2H epsilon-GaSe by LDA => volume per atom 23.5 Å³ per atom; vs lab value: volume = 24.14 Å³/atom (diffraction)
lonsdaleite (C) (P63/mmc, no. 194) by PET-MAD-S 1.6 (machine-learned potential) => VRH shear modulus G 493.4 GPa, isotropic Young's modulus in the Voigt–Reuss–Hill (VRH) scheme 1050 GPa, c11 1103 GPa, c12 83.84 GPa, c13 12.26 GPa, c33 1187 GPa; vs lab value: C (diamond, Fd-3m): shear modulus = 532.6 GPa (single crystal, GHz-ultrasonic interferometry), Young's modulus = 1180 GPa